Calculations on K2LiOsO6 in Imm2 with r²SCAN yield an energy of formation of -1.43 eV/atom.

With r²SCAN, we obtain for Mn10O9 in P-4 an energy of formation of -1.79 eV/atom.

With r²SCAN+rVV10, we obtain for MgSiPoTe4 in I-4 an energy of formation of -0.32 eV/atom.

With r²SCAN, we obtain for Y2Co7 in R-3m an energy of formation of -0.08 eV/atom.

Calculations on Cs5V2As4 in I222 with r²SCAN+rVV10 yield an energy of formation of -0.59 eV/atom.

Calculations on Cs3CuZn2As3 in P-62m (spin-unpolarized) with r²SCAN+rVV10 yield an energy of formation of -0.47 eV/atom.

Calculations on Fe2Mo2O9 in R-3 with r²SCAN+U yield an energy of formation of -1.75 eV/atom.

With r²SCAN+rVV10, we obtain for LiCaAl(OH)6 in R3 an energy of formation of -1.90 eV/atom.

With r²SCAN, we obtain for MnCoSi2 in P2_1 an energy of formation of -0.36 eV/atom.

With r²SCAN+U+rVV10, we obtain for Rb2NiCrCl6 in I4/mmm an energy of formation of -1.63 eV/atom.

With GGA-PBEsol, we obtain for TlFe2S2 in I4/mmm an energy of formation of -0.49 eV/atom.

Calculations on YCo2B2C in I4/mmm with r²SCAN yield an energy of formation of -0.42 eV/atom.

With r²SCAN, we obtain for CsInO2 in R-3m an energy of formation of -1.63 eV/atom.

With GGA-PBEsol, we obtain for cubic Laves phase lanthanum dialuminide an energy of formation of -0.50 eV/atom. As measured, it has a formation enthalpy of -36 kcal/mol, or -0.52 eV/atom (298 K).

Calculations on NaHg in Fd-3m with r²SCAN yield an energy of formation of -0.24 eV/atom. Measurements on NaHg (Cmcm) find a formation enthalpy of -47.3 kJ/mol (powder, 291 K, calorimetry).

Calculations on K2CaBeP2 in Ibam with r²SCAN yield an energy of formation of -0.65 eV/atom.

Calculations on Mn2FeOF5 in P-42_1m with r²SCAN yield an energy of formation of -2.61 eV/atom.

With r²SCAN, we obtain for LiNi2Al in Fm-3m an energy of formation of -0.37 eV/atom.

Calculations on Li2BeF4 (FLiBe) in Pbam with r²SCAN0 yield an energy of formation of -3.27 eV/atom. When Li2BeF4 (R-3) is measured, the formation enthalpy is -2255.2 kJ/mol, or -3.3391 eV/atom.

Calculations on CuInTe2 in I-42d with r²SCAN yield an energy of formation of -0.37 eV/atom. Measurements on it find a formation enthalpy of -107.1 kJ/mol, or -0.2775 eV/atom.

Calculations on LiReF5 in P-1 with r²SCAN yield an energy of formation of -2.59 eV/atom.

With r²SCAN+rVV10, we obtain for CsZn2(BO3)Cl2 in R32 an energy of formation of -2.06 eV/atom.

With r²SCAN+U, we obtain for VTcCl6 in P-31m an energy of formation of -1.25 eV/atom.

Calculations on Cs2TiO3 in Cmcm with GGA-PBE yield an energy of formation of -2.40 eV/atom.

With r²SCAN, we obtain for full-Heusler Rh2MnSb in Fm-3m an energy of formation of -0.47 eV/atom.

With r²SCAN+rVV10, we obtain for AgInS2 (silver indium sulfide) in R-3m an energy of formation of -0.55 eV/atom.

Calculations on Li2Th2CAs2 in R-3m with r²SCAN yield an energy of formation of -0.88 eV/atom.

With HSE06, we obtain for LaAuO3 in C2/c an energy of formation of -1.87 eV/atom.

With r²SCAN+U, we obtain for SrMn2O4 in P2_1/m an energy of formation of -2.40 eV/atom.

With r²SCAN, we obtain for YZnPb in P63/mmc an energy of formation of -0.55 eV/atom.

Calculations on CsVCl6 in F-43m with r²SCAN yield an energy of formation of -1.50 eV/atom.

Calculations on Li2Cr3SnO8 in R-3m with r²SCAN yield an energy of formation of -2.22 eV/atom.